Calculated properties

SevenNet-0 (machine-learned potential) gives AgAuYTlO4 (P3m1) (1 + 1 superlattice) a formation enthalpy of -1.39 eV per atom. GGA-PBEsol predicts that ZrNbTi2Ge4 (Pmmm) (1 + 1 superlattice) has a formation enthalpy of -0.51 eV per atom. r²SCAN gives In2MnAlO6 (P-6m2) ((1,1) superlattice) (remark: doubtful: it includes the strain energy of another functional's geometry) a formation enthalpy of -2.27 eV per atom. LDA gives Cs2CdPbF6 (R-3m) ((2,2) superlattice) a reciprocal of the direction-averaged inverse hole effective mass of 1.524 m0. GGA-PBEsol gives Cd4S2TeSe (P-4m2) (1 + 1 superlattice) (remark: doubtful) a reciprocal of the direction-averaged inverse hole effective mass of 0.167 m0. GGA-PBE gives ordered Ta0.5Nb0.5C (P-6m2) a cell parameter a of 3.712 Å, a c lattice constant of 4.426 Å, a mass density of 9.364 g/cm3, a mean distance to the closest neighbouring atom of 2.143 Å and an average distance between Ta and its 5 nearest neighbours of 2.171 Å. r²SCAN gives CsSnCl2Br (P4/mmm) a formation enthalpy of -1.56 eV per atom. GGA-PBEsol predicts that Hf2GeSiO8 (I-4) (remark: doubtful: it includes the strain energy of another functional's geometry) has a formation enthalpy of -2.99 eV per atom. LDA gives ordered Si0.5Ge0.5 (I-4m2) ((3,3) superlattice) a cell volume per atom of 20.8 Å³/atom. GGA-PBE predicts that half-Heusler TiPtGe (F-43m) has a theoretical bandgap of 0.91 eV. PBE+D3(BJ) predicts that a 2D sheet of MoSTe (bilayer, one layer rotated by 180°, S directly above Te) has a cell parameter a of 3.318 Å, a mean distance to the closest neighbouring atom of 2.515 Å, a vertical height h between the lowest and highest atoms of 10.42 Å and a spacing d between monolayer centers in the bilayer of 7.031 Å. rev-vdW-DF2 predicts that a 2D sheet of GeSb2STe3 (bilayer, parallel stacking, Te over Sb) has a cell parameter a of 4.155 Å, a mean distance to the closest neighbouring atom of 2.910 Å, a vertical height h between the lowest and highest atoms of 24.52 Å and a spacing d between monolayer centers in the bilayer of 13.87 Å. LDA gives full-Heusler Co2FeSi a maximum local spin moment of 2.618 μB. In experiments on it, the ordered moment is 2.6 μB (L2_1 full Heusler, for Fe, 300 K, XMCD at L2). MACE-MPA-0 (machine-learned potential) gives MgCdSi2As2P2 (P-4) ((2,2) superlattice) an isotropic shear modulus μ (Hill approximation) of 26.75 GPa, a Young's modulus E in the Hill approximation of 71.52 GPa, a Poisson's ratio (Voigt–Reuss–Hill average) of 0.337, a polycrystalline longitudinal elastic wave velocity vl of 5.444 km/s, a transverse sound velocity vt of the polycrystalline aggregate of 2.699 km/s and a θD from elastic constants of 317.7 K. GGA-PBEsol gives Ta4NbVN6 (P-6) ((2,2) superlattice) a mass density of 12.12 g/cm3, a mean distance to the closest neighbouring atom of 2.053 Å, a cell parameter a of 5.135 Å, a c lattice constant of 11.42 Å, an average distance between Nb and its 6 nearest neighbours of 2.149 Å and an average distance between V and its 6 nearest neighbours of 2.098 Å. GGA-PBE predicts that Hg2MgZnSe2Te2 (Pmm2) ((2,2) superlattice) has an average distance between Mg and its 4 nearest neighbours of 2.701 Å. WC predicts that wurtzite AlN (P63mc) has a theoretical bandgap of 4.11 eV. When it is measured, the band gap is 6.2 eV (2H, 300 K). GGA-PBEsol predicts that Ag2Cu2NiPdSn2 (Pm) (3 + 3 superlattice) has an average distance between Ni and its 12 nearest neighbours of 2.765 Å and an average distance between Pd and its 12 nearest neighbours of 2.821 Å. PET-MAD-S 1.6 (machine-learned potential) predicts that Mo6AlIr (Pm-3) ((1,1) superlattice) has a θD from elastic constants of 437.8 K. r²SCAN+D3(BJ) predicts that a sheet of InGaS2 (remark: doubtful) has an ionization potential (IP) of 6.80 eV. PET-OMAD-S (machine-learned potential) predicts that TaMoW6 (R-3m) ((1,1) superlattice) has a stiffness matrix element C44 of 107.7 GPa, a Poisson's ratio (Voigt–Reuss–Hill average) of 0.326, a polycrystalline longitudinal elastic wave velocity vl of 4.828 km/s, a transverse sound velocity vt of the polycrystalline aggregate of 2.455 km/s and a θD from elastic constants of 326.1 K. PBE+D2 predicts that In2MnNi (P4/mmm) (remark: doubtful: it includes the strain energy of another functional's geometry) has a formation enthalpy of 0.15 eV per atom. GGA-PBEsol predicts that Sn2Pb2Se2TeS (P4/mmm) ((1,1) superlattice) (remark: doubtful: it includes the strain energy of another functional's geometry) has a formation enthalpy of -0.40 eV per atom. GGA-PBEsol predicts that Fe2SbTe (P-6m2) has a cell volume per atom of 16.8 Å³/atom. SevenNet-0 (machine-learned potential) gives ordered Mo0.5W0.5O3 (P2_1/m) ((2,2) superlattice) an isotropic shear modulus μ (Hill approximation) of 79.48 GPa and a Young's modulus E in the Hill approximation of 203.8 GPa. r²SCAN+D3(BJ) gives a 2D sheet of WSTe (bilayer, parallel stacking, S over Te) (remark: doubtful) an EA of 3.07 eV. PBE+D3(BJ) predicts that a 2D sheet of SnZnSe2 (bilayer, 180° twist, Se on top of Se) (remark: doubtful) has an EA of 5.57 eV. PBE+D3(BJ) predicts that a sheet of BiSbTe3 (two layers, turned 180°, Te over Te) (remark: doubtful) has an ionization potential (IP) of 4.93 eV. GGA-PBEsol predicts that CrNF (Cmmm) has a formation enthalpy of -1.04 eV per atom. GGA-PBEsol gives InGaPSb (P3m1) a cell volume per atom of 26.9 Å³/atom. GGA-PBEsol predicts that Cs2AgAuO2 (Amm2) (2 + 2 superlattice) has a cell volume per atom of 29.3 Å³/atom. GGA-PBE predicts that A15 Nb3Sb has a formation enthalpy of -0.29 eV per atom.